orthorhombic MnLi5F8 [Cmmm]
functional: PBE+U
ΔEf: -3.05 eV per atom

monoclinic Sn2NbHfS8 [Cm]
functional: vdW-DF-cx
remark: doubtful: it includes the strain energy of another functional's geometry
ΔEf: -0.97 eV per atom

tetragonal CuAgNb2 [P4mm]
functional: revTPSS
remark: doubtful: it includes the strain energy of another functional's geometry
ΔEf: 0.24 eV per atom

monoclinic TiTa5N3 [Cm]
functional: MACE-MPA-0 (machine-learned potential)
ΔEf: -0.99 eV per atom

tetragonal Nb2SnHfBa4O12 [P4/mmm]
functional: LDA
remark: doubtful: it includes the strain energy of another functional's geometry
ΔEf: -3.31 eV per atom

tetragonal Ni3Co3Li2C2 [P-4m2]
functional: GGA-PBEsol
ΔEf: -0.03 eV per atom

CaZnSeTe [R3m]
functional: LDA
remark: doubtful: it includes the strain energy of another functional's geometry
ΔEf: -1.00 eV per atom

cubic Si3N4
functional: revPBE
remark: doubtful: it includes the strain energy of another functional's geometry
ΔEf: -0.69 eV per atom
lab value: formation enthalpy = -776 kJ/mol, or -1.149 eV/atom (powder, oxide melt drop solution calorimetry)

rhombohedral In4BAs2Sb3 [R3m]
functional: LDA
ΔEf: 0.09 eV per atom

orthorhombic MoZrHfN3 [Imm2]
functional: GGA-PBEsol
ΔEf: -1.28 eV per atom

monoclinic AlTi3N4 [C2/m]
functional: MACE-MPA-0 (machine-learned potential)
ΔEf: -1.57 eV per atom

hexagonal V8YLaB2 [P6/mmm]
functional: GGA-PBE
ΔEf: 0.07 eV per atom

trigonal In3Au2Cu [P3m1]
functional: r²SCAN
remark: doubtful: it includes the strain energy of another functional's geometry
ΔEf: 0.00 eV per atom

Mg2SiO4 [I4/mmm]
functional: GGA-PBE
ΔEf: -2.44 eV per atom
lab value: Mg2SiO4 (Pnma): formation enthalpy = -2174 kJ/mol (298 K)

orthorhombic Sn2In2Pd3Co3 [Pmm2]
functional: r²SCAN
remark: doubtful: it includes the strain energy of another functional's geometry
ΔEf: -0.09 eV per atom

cubic SnKF3 [Pm-3m]
functional: GGA-PBEsol
ΔEf: -2.39 eV per atom